Within HSE06, a neutral native Zn interstitial (Zn_{i}) in orthorhombic Zn7SSe6 [Imm2] (28-atom simulation cell) is found to have a calculated widest gap near the Fermi level of 1.421 eV and a calculated gap between filled and empty levels of 0.923 eV.
tetragonal Zn2MgSe3 [I-4m2] was studied in LDA, where its calculated widest gap near the Fermi level equals 1.368 eV and its calculated gap between filled and empty levels equals 1.368 eV.
Mn on the Co site (MnCo) (site 1 of 2) in rhombohedral Co2Ca3O6 [R-3c] (1/8 substitution) was studied in HISS, where its calculated widest gap near the Fermi level equals 3.248 eV, its calculated gap between filled and empty levels equals 3.248 eV, its net spin moment of the cell equals 14 μB and its largest spin moment on one atom equals 3.158 μB. In the lab, Co2Ca3O6 (R-3c) shows a band gap of 1.55 eV (film, 100 nm, optical absorption).
Within LDA, c-In2O3 is found to have a calculated widest gap near the Fermi level of 1.009 eV and a calculated gap between filled and empty levels of 1.009 eV. Experimentally, In2O3 (Ia-3) has a band gap of 2.6 eV.
delafossite AlAgO2 [R-3m] was studied in HSE06, where its calculated widest gap near the Fermi level equals 2.803 eV and its calculated gap between filled and empty levels equals 2.803 eV. Experimentally, it has a band gap of 3.2 eV (3-layer polytype, powder, diffuse reflectance).
Within LDA, orthorhombic MgSiN2 [Pna2_1] is found to have a calculated widest gap near the Fermi level of 4.168 eV and a calculated gap between filled and empty levels of 4.168 eV. When it is measured, the band gap is 5.6 eV (wurtzite-type superstructure, orthorhombic, powder, X-ray absorption and emission spectroscopy).
Within HSE06, In on the Cd site (InCd) in orthorhombic CdMgSe2 [Pmc2_1] (1/8 substitution) is found to have a calculated widest gap near the Fermi level of 2.149 eV and a calculated gap between filled and empty levels of 0.000 eV.
Sb on the Ti site (SbTi) (site 1 of 2) in hexagonal TiBaO3 (1/6 substitution) was studied in HISS, where its calculated widest gap near the Fermi level equals 2.645 eV, its calculated gap between filled and empty levels equals 1.597 eV, its net spin moment of the cell equals 1 μB and its largest spin moment on one atom equals 0.720 μB. As measured, undoped TiBaO3 (tetragonal, P4mm) has a band gap of 3.3 eV.
Within r²SCAN+rVV10, Zn substituting for In in AgInTe2 [I-42d] (1 in 8) is found to have a calculated widest gap near the Fermi level of 0.633 eV and a calculated gap between filled and empty levels of 0.000 eV. As measured, undoped AgInTe2 (I-42d) has a band gap of 0.96 eV.
Cl on the F site (Cl_{F}) (site 4 of 5) in monoclinic VZr2NaF11 [C2/m] (1/22 substitution) was studied in LC-ωPBE (remark: doubtful), where its calculated widest gap near the Fermi level equals 8.800 eV.
Within HISS, orthorhombic PdRb2Se2 [Immm] is found to have a calculated widest gap near the Fermi level of 2.108 eV and a calculated gap between filled and empty levels of 2.108 eV.
monoclinic BiLuSr2O6 [P2_1/c] was studied in HSE06 (remark: doubtful), where its calculated widest gap near the Fermi level equals 3.594 eV.